1. A15 Mo3Ga: LDA E_form -0.22 eV per atom; vs measured: formation enthalpy = -66.4 kJ/mol, or -0.172 eV/atom (powder, high-temperature direct synthesis calorimetry)
2. La2RuZn3 (R-3m, no. 166): PBEsol+DMFT maximum dynamically screened moment of a d shell in the paramagnetic state 0.129 Bohr magnetons, largest equal-time local magnetic moment of any d shell 1.488 Bohr magnetons, mass enhancement factor 1.062
3. MgY2GeN4 (I-42m, no. 121): LDA (remark: doubtful: it includes the strain energy of another functional's geometry) E_form -1.17 eV per atom
4. SnMo3S2Se6 (P3m1, no. 156): GFN1-xTB (tight binding) (remark: doubtful: it relaxed to a cell whose proportions differ from the given one's by over 8%) computed direct gap Eg,dir 0.670 eV
5. GaAl5N3P3 (P3m1, no. 156): PET-OMat-S (machine-learned potential) lowest ω_opt(Γ) (< 0 if imaginary) 59.99 cm⁻¹
6. In2GaAl2Sb5 (R3m): PET-MAD-S 1.6 (machine-learned potential) E_form -0.23 eV per atom
7. MgZnO2 (R3m), at 6 GPa: vdW-DF average volume per atom 12.2 A^3/atom
8. In3P2As (P-3m1, no. 164), +1% axial strain along [0001] at fixed cross-section: r²SCAN phonon contribution to the basal-plane electrical resistivity at room temperature 51.44 μΩ cm, c-axis electron-phonon resistivity at room temperature 55.83 μΩ cm, EPC constant λ 1.254, electronic mean free path at room temperature 2.513 nm
9. FeSi4 (Fmmm): HSE06 computed VBM–CBM gap 0.00 eV
10. La4Pd2Zn2BC (I4/mmm, no. 139), +2.4% uniaxial deformation along [100]: PET-MAD-S 1.6 (machine-learned potential) average volume per atom 23.3 A^3/atom
11. Cd4ZnS5 (I-4m2, no. 119): PET-OMAD-S (machine-learned potential) Hill-averaged shear modulus GH 19.31 GPa, E_VRH 52.57 GPa, C11 94.77 GPa, C12 37.35 GPa, C13 55.86 GPa, C33 79.96 GPa
12. ScTaO4 (Pnc2): MACE-MPA-0+D3(BJ) (machine-learned potential) average volume per atom 11.7 A^3/atom
13. SrScPt2Ga4 (Amm2, no. 38): HSE06 density of states within about 0.2 eV of the Fermi energy 0.429 states/eV per atom
14. Rb2SrCaAs2 (P-4m2): PBEsol average volume per atom 36.2 A^3/atom
15. marcasite-type ruthenium diantimonide: SCAN+rVV10 (remark: doubtful: the gap is so narrow that the bands may be crossed or inverted) computed direct gap Eg,dir 0.532 eV; vs measured: smallest direct gap = 0.79 eV (orthorhombic marcasite-type, single crystal, along c, infrared reflectivity)
16. Ag3Sb11 (Cm, no. 8): AM05 average volume per atom 33.3 A^3/atom
17. GaIn3As4 (P-3m1): CHGNet 0.3.0 (machine-learned potential) average volume per atom 23.3 A^3/atom
18. CuV2O6 (copper metavanadate) (P-1, no. 2), +1% uniaxial deformation along [001]: WC net spin moment 0.11 μ_B/atom
19. HfNiSi2 (Pmn21, no. 31): AM05 average volume per atom 13.7 A^3/atom
20. VZr3Ti2N6 (P-3m1, no. 164): PBEsol E_form -1.74 eV per atom
21. Na4GaI5 (I4/m, no. 87): r²SCAN conduction-band effective mass 0.37 mₑ
22. Ga3Al2As4Sb (Cm): r²SCAN (remark: without LO-TO splitting) ω_max(Γ) 363 cm⁻¹
23. Ni2Al2Ge (P-3m1, no. 164): PBEsol C33 287.4 GPa, C44 96.37 GPa, isotropic Poisson ratio (VRH) 0.263, speed of sound (longitudinal, polycrystalline) 6.575 km s⁻¹, transverse acoustic velocity vT in polycrystalline form 3.728 km s⁻¹, Debye characteristic temperature from elastic data 518.6 K
24. Al3GaN4 (Amm2, no. 38): MACE-MPA-0 (machine-learned potential) average volume per atom 11.4 A^3/atom
25. Zn5S4Te (R3m), at 4.5 GPa: SevenNet-0+D3(BJ) (machine-learned potential) average volume per atom 19.9 A^3/atom
26. Cs2PtS2 (Immm, no. 71): HSE06@PBE computed direct gap Eg,dir 2.704 eV
27. SnGe2O6 (P-31m, no. 162): PBEsol average volume per atom 10.2 A^3/atom
28. WNbRuNi (Pmmm): HSE06 (remark: without LO-TO splitting) ω_max(Γ) 254 cm⁻¹
29. Ga2Te5 (digallium pentatelluride) (I4/m, no. 87), +2.25% uniaxial deformation along [100]: HSE12 (remark: without LO-TO splitting) ω_max(Γ) 240 cm⁻¹
30. Sc3Al2N5 (Immm, no. 71): HSEsol computed direct gap Eg,dir 2.162 eV
31. CaLaIr2 (Fm-3m, no. 225): r2SCAN+rVV10 E_form -0.41 eV per atom
32. Au2Cu3AgIn2 (C222, no. 21): r²SCAN lowest ω_opt(Γ) (< 0 if imaginary) 41.02 cm⁻¹